crystal  space group  case  method  result  measured
AgGe₃SbTe₅  #160  -  hybrid DFT (HSE06)  calculated least direct gap 0.92 eV  -
Li2CdSn  Fm-3m  -  DFT (r2SCAN)  calculated band gap 0.0 eV  -
Cs2Ag2HfS4  C222  -  r2SCAN+rVV10  energy of formation -1.2 eV per atom  -
CeZnF₆ (cerium zinc fluoride)  #225  -  r2SCAN+U  calculated least direct gap 2.58 eV  -
Na₂ZrWN₄ (sodium zirconium tungsten nitride)  #82  gap: HSE06, wavelength: 589, thickness: 500  r2SCAN with independent particles and HSE06's gap  electronic permittivity by independent particles 5.25  -
MgAg₃PS  #216  -  r2SCAN+rVV10  energy of formation -0.3 eV per atom  -
Ag₃SO₄  #225  -  r2SCAN+D4, at 300 K with vibrations  volume at 300 K with vibrations by r2SCAN 13.84 Å³ per atom  -
K₂Mn₃P₃ (potassium manganese phosphide)  #44  -  r2SCAN, from the Fermi surface  mean plasma frequency 1.67 eV  -
chromium dioxide  #12  -  r2SCANh  volume 10 Å³ per atom  CrO2 (P42/mnm): volume 9.50 Å³/atom (diffraction)
HgV2I4  Fd-3m  -  r2SCAN+U+rVV10  volume 37 Å³ per atom  -
K₂LiYF₆ (potassium lithium yttrium fluoride)  #225  -  DFT (r2SCAN)  shear modulus 21 GPa; Young's modulus 54 GPa  -
TlAlTe₂ (thallium aluminum telluride)  #140  -  hybrid DFT (HSE06)  calculated band gap 1.0 eV  -
LiPbBO₃  #143  -  DFT-PBE  volume 16 Å³ per atom  -
ZrNbGe (zirconium niobium germanide)  #139  compare: elements  RPBE  volume in RPBE 19.10 Å³ per atom; formation energy in RPBE -0.679 eV per atom  -
KCu4S3  P4/mmm  compare: mixture  BEEF-vdW against the same mixture  energy in BEEF-vdW above the mixture of its competing phases 35 meV per atom  -
cesium tetrabromocadmate  #11  -  r2SCAN+rVV10  energy of formation -1.6 eV per atom  -